Experimentally, InSb (F-43m) has a shear modulus of 22.1 GPa (isotropic average of measured elastic constants), a Young's modulus of 61.9 GPa (zincblende, isotropic polycrystal average), a C11 of 67.2 GPa (single crystal, 298 K, adiabatic), a C12 of 37.4 GPa (cubic), a C44 of 30 GPa (single crystal) and a Poisson's ratio of 0.298 (isotropic average of measured elastic constants).
Task: estimate the LDA result for zinc-blende InSb (space group F-43m, No. 216).
Answer: modulus of rigidity (Hill average) 21.76 GPa, VRH Young's modulus 56.42 GPa, C11 65.50 GPa, C12 36.61 GPa, C44 28.64 GPa and Hill-averaged Poisson ratio 0.297

Q: What does PBEsol give for cubic Al4AsP3 (space group P-43m, No. 215)?
A: The ΔHf is -0.53 eV atom⁻¹.

Task: estimate the PBE result for tetragonal LaNaOS (space group P4/nmm, No. 129).
Answer: compression modulus 57 GPa

Task: estimate the PBEsol result for rhombohedral Cu2O (space group R-3m, No. 166) (uniaxial strain ε = +2.4% along [1-100]).
Answer: strain energy Es -0.104 meV atom⁻¹ and longitudinal stress in uniaxial tension (+) or compression (−) -0.131 GPa

Task: estimate the PBEsol result for monoclinic PtNi3GeSi3 (space group Pm, No. 6) (at a pressure of 8 GPa).
Answer: a-axis lattice constant 5.200 angstrom, lattice constant b 3.397 angstrom, length of lattice vector c 5.631 angstrom, ρ 8.814 g/cc, nearest-neighbor distance averaged over all atoms 2.293 angstrom and shortest bond length from Ni to its first coordination sphere 2.266 angstrom

Task: estimate the r2SCAN result for orthorhombic SiO2 (space group C2221, No. 20).
Answer: longest O–neighbour distance in the first coordination sphere 1.614 angstrom

Q: What does MACE-MPA-0 (machine-learned potential) give for tetragonal ScNbC2 (space group P4/mmm, No. 123)?
A: The V/N is 11.9 Å³/atom.

Task: estimate the PBE result for rhombohedral Hg2SSe (space group R-3m, No. 166).
Answer: V/N 23.0 Å³/atom

Q: What does PET-OMat-S (machine-learned potential) give for trigonal Li2CuClBr2 (space group P3m1, No. 156) (remark: without LO-TO splitting)?
A: The highest optical phonon frequency at Γ is 345 cm-1.

Task: estimate the MACE-MPA-0 (machine-learned potential) result for orthorhombic CdSc2S4 (space group Aem2, No. 39).
Answer: speed of sound (shear waves, polycrystal) 1.768 km s⁻¹ and Debye temperature derived from elastic moduli 195.8 K

Task: estimate the r2SCAN result for Sr4Co6SeO16 (space group Fmm2).
Answer: magnetization M 0.00 μB/atom

Q: What does PBE give for tetragonal zircon BiVO4 (space group I41/amd) (-1.2% uniaxial strain along [110])?
A: The effective mass of electrons is 1.22 mₑ.

Q: What does PBEsol give for orthorhombic SnGeO4 (space group Pnc2, No. 30) (+3% biaxial (001) strain at constant perpendicular cell length) (remark: doubtful)?
A: The reciprocal of the direction-averaged inverse hole effective mass is 1.970 mₑ.

Q: What does PET-MAD-S 1.6 (machine-learned potential) give for InBAsSb (space group P3m1)?
A: The compression modulus is 67 GPa.

Q: What does r2SCAN give for fcc Cu (+1.6% biaxial strain parallel to (001))?
A: The N(E) within ~0.2 eV of EF is 0.292 states/eV per atom and the ⟨vF⟩ is 11.37 10⁵ m/s.

Task: estimate the PBE result for trigonal Fe6Al2SnSi3 (space group P3m1, No. 156).
Answer: ΔHf -0.26 eV atom⁻¹

Q: What does PBEsol give for tetragonal AlCu (space group P4/mmm, No. 123) (+2.25% biaxial (001) strain at constant perpendicular cell length) (remark: without LO-TO splitting)?
A: The highest optical phonon frequency at Γ is 236 cm-1.

Q: What does PET-MAD-S 1.6 (machine-learned potential) give for Al2GaP3 (space group Imm2)?
A: The ΔHf is -0.66 eV atom⁻¹.

Task: estimate the PET-OMat-S (machine-learned potential) result for LiTaNCl (space group P-6m2).
Answer: ΔHf -0.79 eV atom⁻¹

Q: What does LDA give for cubic Ni2MgGe (space group Fm-3m, No. 225)?
A: The N(E) within ~0.2 eV of EF is 0.512 states/eV per atom and the ⟨vF⟩ is 6.018 10⁵ m/s.

Measurements on unstrained InP (F-43m) find a volume of 25.03 Å³/atom (diffraction).
Task: estimate the r2SCAN result for wurtzite InP (uniaxial strain ε = +1.6% along [1-100]).
Answer: V/N 25.8 Å³/atom

Q: What does PBE give for monoclinic HfZrTi2N4 (space group Cm, No. 8) (uniaxial strain ε = +3% along [010])?
A: The theoretical E_gap is 0.00 eV.

Q: What does PBE give for monoclinic TaWMo2P4 (space group Cm, No. 8) (+1% biaxial strain parallel to (100))?
A: The a-axis lattice constant is 8.555 angstrom, the lattice constant b is 3.289 angstrom, the length of lattice vector c is 8.683 angstrom, the ρ is 9.335 g/cc, the nearest-neighbor distance averaged over all atoms is 2.472 angstrom and the shortest bond length from Mo to its first coordination sphere is 2.468 angstrom.

Q: What does LDA give for Bi3SbTe6 (space group R3m) (-1% biaxial strain in the (0001) plane)?
A: The strain energy Es is 1.444 meV atom⁻¹ and the mean in-plane normal stress in the tension-positive convention is -0.738 GPa.

Task: estimate the r2SCAN result for monoclinic ZrNb7N8 (space group C2/m, No. 12) (+2% biaxial (010) strain at constant perpendicular cell length).
Answer: N(E) within ~0.4 eV of EF 0.373 states/eV per atom

Q: What does GFN1-xTB (tight binding) give for monoclinic Ti5CN4 (space group C2/m, No. 12) (-3% biaxial strain parallel to (001))?
A: The strain energy Es is 21.87 meV atom⁻¹ and the mean in-plane normal stress in the tension-positive convention is -13.14 GPa.

Task: estimate the PBE result for tetragonal Mg5Zn2O7 (space group I4/mmm, No. 139) (uniaxial strain ε = -2.4% along [001]).
Answer: mean ε_trans 0.756 %

Q: What does vdW-DF2 give for BaAlSn (space group P-6m2) (on the lattice of BaAlGe)?
A: The N(E) within ~0.2 eV of EF is 0.488 states/eV per atom and the ⟨vF⟩ is 4.970 10⁵ m/s.

Task: estimate the SevenNet-l3i5 (machine-learned potential) result for monoclinic ZrGeSiS6 (space group P2, No. 3) (remark: without LO-TO splitting).
Answer: highest optical phonon frequency at Γ 498 cm-1

Task: estimate the PBE+U result for PbGeTi2O6 (space group P4/mmm).
Answer: reciprocal of the direction-averaged inverse hole effective mass 0.439 mₑ

Q: What does PBE give for Zr3Ge3N8 (space group R-3m)?
A: The modulus of rigidity (Hill average) is 99.03 GPa, the VRH Young's modulus is 252.8 GPa, the C11 is 332.7 GPa, the C12 is 112.5 GPa, the C13 is 111.1 GPa and the C33 is 363.6 GPa.

Q: What does MACE-MPA-0 (machine-learned potential) give for rhombohedral DyZnPO (space group R-3m, No. 166)?
A: The ΔHf is -1.97 eV atom⁻¹.